Computed values

- Ga3AlP2Sb2 (P3m1), on the lattice of Ga3AlP2As2: PW91 density of states within about 0.2 eV of the Fermi level 0.083 states/eV per atom
- trigonal Co3Ni4Sn4 (P3m1): LDA net magnetic moment 0.00 μB/atom
- Pb3C2Ge (C2221): MACE-MPA-0 (machine-learned potential) shear modulus (Hill average) 24.11 GPa, Young's modulus (Hill average) 63.56 GPa, Poisson's ratio (Hill average) 0.318, longitudinal speed of sound in a polycrystal 3.215 km/s, transverse speed of sound in a polycrystal 1.660 km/s, elastic Debye temperature 195.4 K
- aluminium arsenide, uniaxial strain ε = -3% along [111]: WC calculated smallest direct gap 1.546 eV; vs lab value: unstrained AlAs (zincblende, F-43m): smallest direct gap 2.95 eV (300 K)
- TaNbO5 (Pmc21), -1.5% biaxial strain in the (001) plane: r²SCAN (remark: doubtful) hole mass (harmonic mean over directions) 4.446 m_e
- W3MoSe8 (Pmm2), -0.75% biaxial strain in the (010) plane: r²SCAN+rVV10 calculated band gap 0.93 eV
- monoclinic AgMgHBr2 (P2/m): MACE-MPA-0 (machine-learned potential) formation energy -0.64 eV/atom
- rhombohedral dichromium tritelluride (R-3): r²SCAN+rVV10 largest spin moment on one atom 3.016 μB; vs lab value: Cr2Te3 (trigonal, Cr-deficient NiAs-type, P-31c): ordered moment 2.6 μB (for Cr, neutron diffraction)